Computed values

We ran vdW-DF-cx on ZnMn2O4 (space group I41/amd) and found that its volume is 10.7 Å³ per atom. When it is measured, the volume is 10.80 Å³/atom (diffraction).

We ran RPBE on tetragonal HfAu (space group P4/nmm) and found that its volume is 20.1 Å³ per atom.

When cubic barium fluoride is calculated with DFT-HSE06, the volume is 19.9 Å³ per atom. Measurements on it find a volume of 19.86 Å³/atom (diffraction).

When vacancy-ordered double perovskite Cs2TeBr6 (space group Fm-3m) is calculated with PBE0, the volume is 39.2 Å³ per atom. Experimentally, it has a volume of 35.85 Å³/atom (diffraction).